Calculated properties

r2SCAN+rVV10 predicts that W4S3Se2Te3 in Pm (-1.5% biaxial strain in the (001) plane) has a lattice parameter a of 5.886 angstrom, a length of lattice vector b of 3.258 angstrom, a lattice parameter c of 14.18 angstrom, a mass per unit volume of 8.387 g/cc, a mean distance to the closest neighbouring atom of 2.531 angstrom and a d<sub>min</sub>(Se–first shell) of 2.502 angstrom.
RPBE predicts that rock-salt GaN in Fm-3m (remark: doubtful: it includes the strain energy of another functional's geometry) has an energy difference ΔE with respect to the wurtzite phase of 491.6 meV/atom.
GFN1-xTB (tight binding) gives a sheet of WMoSe4 (+1% biaxial strain in its plane) a harmonic average of the effective mass of holes over crystal directions of 0.949 m_e, a strain energy of 2.097 meV/atom and an average in-plane stress σ<sub>2D</sub> (+ tensile, − compressive) of 1.037 N/m.
PBEsol gives KGe<sub>2</sub>Br<sub>5</sub> in I4/mcm (using the KSn<sub>2</sub>Br<sub>5</sub> cell parameters) a harmonic average of the effective mass of holes over crystal directions of 1.539 m_e.
PET-OMat-S (machine-learned potential) predicts that HfCrC in P3m1 has a cell volume per atom of 13.0 Å^3/atom.
r2SCAN predicts that Li<sub>2</sub>MnN<sub>2</sub> in P-3m1 (under uniaxial strain of +1.5% in the [1-100] direction, other dimensions fixed) has a highest spin magnetic moment among all atomic sites of 2.700 μ_B, a strain energy of 2.031 meV/atom and a uniaxial stress (tension positive) of 5.168 GPa.
PET-OMAD-S (machine-learned potential) predicts that Ta<sub>3</sub>VC<sub>4</sub> in P2<sub>1</sub>/m ((001) in-plane biaxial strain of +2%) has a cell volume per atom of 10.7 Å^3/atom.
PBEsol gives Sn₂HfNbO₆ (tin hafnium niobium oxide) in Fm-3m a cell volume per atom of 13.4 Å^3/atom.
r2SCAN predicts that alpha-Ta<sub>2</sub>C ((0001) in-plane biaxial strain of +1.2%) has an electronic density of states at the Fermi level N(E<sub>F</sub>) of 0.227 states/eV per atom and an avg. Fermi velocity v<sub>F</sub> of 4.820 10⁵ m/s.
PET-OMat-S (machine-learned potential) gives FeNiSi<sub>4</sub> in P4/mmm a G<sub>Hill</sub> of 42.70 GPa, a Hill-averaged Young's modulus of 116.5 GPa, a C11 of 208.8 GPa, a C12 of 96.02 GPa, a C13 of 126.3 GPa and a C33 of 176.6 GPa.
LAK predicts that Ru<sub>3</sub>IrO<sub>8</sub> in Cmmm has a N(E) within ~0.4 eV of E<sub>F</sub> of 0.484 states/eV per atom.
PBEsol gives Hf<sub>5</sub>CrN<sub>6</sub> in P4/mmm a mass per unit volume of 12.93 g/cc, a mean distance to the closest neighbouring atom of 2.167 angstrom, a lattice parameter a of 3.151 angstrom, a lattice parameter c of 13.30 angstrom and a ⟨d<sub>NN</sub>⟩ (Cr site, 6-fold coordination) of 2.198 angstrom.
LDA predicts that beta-Sn in I41/amd has a N(E) within ~0.4 eV of E<sub>F</sub> of 0.457 states/eV per atom.
PBE predicts that cubic SrTiO3 in Pm-3m (+1% biaxial strain in the (001) plane, other dimensions held) (remark: without LO-TO splitting) has a maximum zone-center phonon frequency (no LO-TO splitting) of 498 1/cm. Experiment gives unstrained SrTiO3 (cubic perovskite, Pm-3m) a highest zone-centre phonon of 544 cm⁻¹ (single crystal, 300 K, infrared ellipsometry).
MACE-MPA-0+D3(BJ) (machine-learned potential) predicts that LiNaO in P4/nmm ((001) in-plane biaxial strain of -2.4%) has a strain energy of 4.909 meV/atom and a mean biaxial stress (tension positive) of -3.550 GPa.
PBE gives HfO2 in P42/nmc a formation energy per atom of -3.49 eV per atom. Experiment gives HfO2 (monoclinic, P21/c) a formation enthalpy of -1144.7 kJ/mol (298 K).